How well do first-principles methods describe C3H8ClNO4 (P21/c)?

Volume: calculated: rVV10 9.028 Å³/atom; r²SCAN+D3(BJ) 8.925 Å³/atom; SCAN+rVV10 8.619 Å³/atom; HSE06+D3 9.097 Å³/atom; r²SCAN+D3(BJ)-ATM 9.009 Å³/atom; SevenNet-l3i5+D3(BJ) (machine-learned potential) 8.875 Å³/atom; r²SCAN+rVV10 8.81 Å³/atom | measured: 9.71 Å³/atom (293 K, diffraction)